Calculated properties

- AlB2-type ZrB2 [P6/mmm, hexagonal]: PBEsol+SOC density of states within about 0.2 eV of the Fermi energy 0.098 states/eV per atom
- NiCuAl2 [R3m]: DFT-PBEsol V/N 13.1 Å^3/atom
- MgGeN2 [P3m1, trigonal], (0001) in-plane biaxial strain of +3%: DFT-r2SCAN V/N 12.5 Å^3/atom
- Mo [Im-3m]: DFT-r2SCAN density of states within about 0.2 eV of the Fermi energy 0.565 states/eV per atom, mean carrier speed at the Fermi energy 8.282 10⁵ m/s, orientationally averaged unscreened plasma frequency 8.629 eV, directionally averaged resistivity–mean free path product 6.299 10⁻¹⁶ Ω m²; vs observed: plasma energy 7.2 eV (295 K, Drude fit); Mo (Im-3m): product of resistivity and mean free path 6.2 10⁻¹⁶ Ω m² (film, 295 K, by Fuchs' model, Fuchs-Sondheimer fit of resistivity against thickness)
- WZ AlAs: r2SCANh computed minimum direct band gap 2.765 eV; vs observed: AlAs (F-43m): smallest direct gap 3.01 eV (300 K)
- hexagonal CdS: PBE+D3(BJ) elastic modulus C33 89.43 GPa, elastic modulus C44 13.49 GPa, ν (Hill average) 0.376, polycrystalline P-wave velocity 4.088 km s⁻¹, transverse sound velocity vt of the polycrystalline aggregate 1.824 km s⁻¹, Debye temperature from elastic wave velocities 207.8 K; vs observed: C33 95.2 GPa (greenockite, single crystal), C44 15.04 GPa (wurtzite), Poisson's ratio 0.364 (isotropic average of measured elastic constants), longitudinal speed of sound 4500 m/s (hexagonal, point group 6mm, single crystal, extensional mode), transverse speed of sound 1.84 km/s (wurtzite), Debye temperature 210 K (300 K)
- B1 YN: DFT-PBEsol B0 171 GPa
- Cu, (001) in-plane biaxial strain of -1.6%: EAM (force field) V/N 11.7 Å^3/atom; vs observed: unstrained Cu (Fm-3m): volume 11.79 Å³/atom (293 K, diffraction)
- IrCuAl2 [P4/mmm]: DFT-r2SCAN density of states within about 0.2 eV of the Fermi energy 0.252 states/eV per atom, mean carrier speed at the Fermi energy 7.402 10⁵ m/s, Voigt–Reuss–Hill shear modulus 90.41 GPa, Hill-averaged Young's modulus 233.2 GPa, elastic modulus C11 282.6 GPa, elastic modulus C12 133.3 GPa
- WMoC [I4_1md, tetragonal]: DFT-PBEsol electron-phonon resistivity at 300 K 21.2 uOhm cm
- Sn3PbTe4 [Pm-3m, cubic]: DFT-PBEsol transverse sound velocity vt of the polycrystalline aggregate 2.066 km s⁻¹, Debye temperature from elastic wave velocities 216.0 K
- CdTe: Stillinger-Weber (force field) polycrystalline P-wave velocity 2.894 km s⁻¹, transverse sound velocity vt of the polycrystalline aggregate 1.627 km s⁻¹, Debye temperature from elastic wave velocities 165.7 K; vs observed: longitudinal speed of sound 3.35 km/s (zincblende), transverse speed of sound 1.7 km/s (zincblende, 300 K), Debye temperature 164 K (sphalerite, 0 K)
- chalcopyrite CuTlSe2: PET-OMAD-S (machine-learned potential) V/N 25.1 Å^3/atom; vs observed: volume 24.81 Å³/atom (diffraction)
- ordered Mg0.5Zn0.5O [R3m, rhombohedral], uniaxial strain ε = +0.75% along [11-20]: DFT-PBEsol V/N 11.8 Å^3/atom
- IrS2 [P4_2/mnm, tetragonal]: SCAN V/N 17.2 Å^3/atom; vs observed: IrS2 (Pnma): volume 16.54 Å³/atom (diffraction)
- ordered Sn0.5Ge0.25Si0.25 [P-4m2, tetragonal], (001) in-plane biaxial strain of +2.4%: DFT-PBEsol Voigt–Reuss–Hill shear modulus 33.81 GPa, Hill-averaged Young's modulus 82.83 GPa, elastic modulus C11 98.60 GPa, elastic modulus C12 16.59 GPa, elastic modulus C13 36.05 GPa, elastic modulus C33 77.17 GPa